Experimentally, SrCaPb (Pnma) has a volume of 35.84 Å³/atom (diffraction). Calculations on intermetallic SrCaPb (P6̄2m) with r²SCAN yield an atomic volume of 35.9 Å^3/atom.

With r²SCAN, we obtain for InCrO₃ (indium chromium oxide) (Pnma) an atomic volume of 10.5 Å^3/atom.

With r2SCAN+rVV10, we obtain for NaLaTe4 (P4/nbm) an atomic volume of 32.3 Å^3/atom.

Calculations on NaBeH₃ (sodium beryllium hydride) (Pnma) with r²SCAN yield an atomic volume of 10.2 Å^3/atom.

Experimentally, SrCaSiO4 (Pna21) has a volume of 13.21 Å³/atom (diffraction). Calculations on strontium calcium orthosilicate (P2₁/c) with HSE yield an atomic volume of 13.1 Å^3/atom.

Calculations on tetragonal CsPb₂Br₅ with GGA-PBE yield an atomic volume of 37.2 Å^3/atom.

With r²SCAN, we obtain for Sr2TcO4 (I4/mmm) an atomic volume of 13.9 Å^3/atom.

Calculations on Li₃InF₆ (lithium indium fluoride) (R3) with GGA-PBE yield an atomic volume of 11.2 Å^3/atom.

With r²SCAN, we obtain for Ni₃V₂S₆ (nickel vanadium sulfide) (C2/m) an atomic volume of 15.1 Å^3/atom.

Calculations on Sr2FeTiO6 (P4/mmm) with r2SCAN+U yield an atomic volume of 11.7 Å^3/atom.

Calculations on CsBaScTe₃ (cesium barium scandium telluride) (Cmcm) with GGA-PBE yield an atomic volume of 49.0 Å^3/atom.

Calculations on Cu₂ZnMn₂Se₄ (copper zinc manganese selenide) (Fmm2) with r²SCAN yield an atomic volume of 21.2 Å^3/atom.

With r²SCAN, we obtain for LaThSi₂ (lanthanum thorium silicide) (Amm2) an atomic volume of 25.1 Å^3/atom.

In the lab, FeF3 (R-3c) shows a volume of 12.98 Å³/atom (diffraction). Calculations on α-ferric fluoride with r2SCAN+U yield an atomic volume of 12.8 Å^3/atom.

With r²SCAN, we obtain for uranium monosilicide (Pnma) (no spin) an atomic volume of 18.6 Å^3/atom.

Experimentally, AgAuF4 (I4/mcm) has a volume of 15.12 Å³/atom (diffraction). Calculations on silver tetrafluoroaurate (Immm) with r²SCAN yield an atomic volume of 14.0 Å^3/atom.

With r²SCAN, we obtain for NaSi₂BO₆ (C2) an atomic volume of 11.8 Å^3/atom.

Calculations on chalcopyrite Ga₀.₅Al₀.₅As with r2SCANh yield an atomic volume of 22.7 Å^3/atom.

With r²SCAN, we obtain for FeSnF₅ (iron tin fluoride) (I4) an atomic volume of 15.6 Å^3/atom.

Calculations on Mg₂H₃(BH₄) (R3̄m) with r²SCAN yield an atomic volume of 9.0 Å^3/atom.

Calculations on intermetallic ScMnCoRh (F4̄3m) with r²SCAN yield an atomic volume of 14.4 Å^3/atom.

With r²SCAN, we obtain for silver tetrathiotungstate (P4̄2c) an atomic volume of 29.1 Å^3/atom.

When CsH (Fm-3m) is measured, the volume is 32.40 Å³/atom (diffraction). With r2SCAN+rVV10, we obtain for caesium hydride (P6₃/mmc) an atomic volume of 30.1 Å^3/atom.

In the lab, TlCdBr3 (Pnma) shows a volume of 29.86 Å³/atom (diffraction). Calculations on TlCdBr₃ (thallium cadmium bromide) (Pnma) with GGA-PBE yield an atomic volume of 32.4 Å^3/atom.

Calculations on K₃Mn₂CoP₃ (potassium manganese cobalt phosphide) (Pmmn) with r²SCAN yield an atomic volume of 21.9 Å^3/atom.

Calculations on K₂EuIO₆ (Fm3̄m) with r²SCAN yield an atomic volume of 14.4 Å^3/atom.

With r²SCAN, we obtain for ScMgSi (scandium magnesium silicide) (P6̄2m) an atomic volume of 19.1 Å^3/atom.

With r²SCAN, we obtain for CsCo₂F₆ (cesium cobalt fluoride) (Fd3̄m) an atomic volume of 15.2 Å^3/atom.

With r2SCAN+rVV10, we obtain for KAgCl₃ (potassium silver chloride) (C2/m) an atomic volume of 25.1 Å^3/atom.

Experimentally, C8O4Se2 (Pnnm) has a volume of 15.39 Å³/atom (diffraction). With r2SCAN+D4, we obtain for C₈O₄Se₂ (Pnnm) an atomic volume of 14.8 Å^3/atom.

With r2SCAN+rVV10, we obtain for Mg₃Mn₂Cr₂Se₇ (magnesium manganese chromium selenide) (C2/m) an atomic volume of 19.7 Å^3/atom.

Calculations on Cs2ScCrF6 (Fm-3m) with r2SCAN+U yield an atomic volume of 17.6 Å^3/atom.